compound	symmetry	case	experiment	method	result
In₂Al₃GaAs₄P₂	Cm	at 1 GPa	-	HSE06	a-axis lattice constant 21.11 Å; unit cell dimension b 4.044 Å; c 7.002 Å; mass density 4.369 g/cm3; mean NN distance 2.456 Å; minimum first-shell distance around P 2.434 Å
InGaPAs	Pm	-	-	r2SCAN	a-axis lattice constant 7.104 Å; unit cell dimension b 4.076 Å; c 7.108 Å; mass density 4.986 g/cm3; mean NN distance 2.453 Å; conventional unit cell angle β 110.0 deg
In₂Al₂PAs₃	P3m1	-	-	r2SCAN	a-axis lattice constant 4.115 Å; c 13.60 Å; mass density 4.490 g/cm3; mean NN distance 2.491 Å
Cu3Au-type MnPt₃	-	+1% biaxial strain in the (111) plane	unstrained MnPt3 (Pm-3m): a = 3.89 Å	r2SCAN	a-axis lattice constant 3.925 Å; mass density 17.58 g/cm3; mean NN distance 2.759 Å; minimum first-shell distance around Mn 2.759 Å; longest Mn bond length in the first coordination shell 2.792 Å; strain perpendicular to the (111) plane -0.767 %
GeSi₃	Cc	-1.5% uniaxial strain along [100]	-	r2SCAN	a-axis lattice constant 9.351 Å; unit cell dimension b 6.736 Å; c 6.676 Å; mass density 3.470 g/cm3; mean NN distance 2.342 Å; minimum first-shell distance around Si 2.316 Å
In₄BiSb₃	I4mm	at 1 GPa	-	r2SCAN	a-axis lattice constant 6.800 Å; c 10.16 Å; mass density 7.308 g/cm3; mean NN distance 2.989 Å; minimum first-shell distance around Sb 2.978 Å; longest Sb bond length in the first coordination shell 2.986 Å
Ga₃BP₄	P4̄m2	+2.25% biaxial strain in the (001) plane	-	HSE06	a-axis lattice constant 3.751 Å; c 10.51 Å; mass density 3.862 g/cm3; mean NN distance 2.267 Å; minimum first-shell distance around Ga 2.338 Å; longest Ga bond length in the first coordination shell 2.348 Å
AgF₂	P2₁/c	-0.5% biaxial strain in the (001) plane	unstrained AgF2 (Pbca): density = 5.942 g/cm³ (293 K)	PBEsol	a-axis lattice constant 3.606 Å; unit cell dimension b 5.081 Å; c 5.860 Å; mass density 5.402 g/cm3; mean NN distance 2.074 Å; minimum first-shell distance around Ag 2.074 Å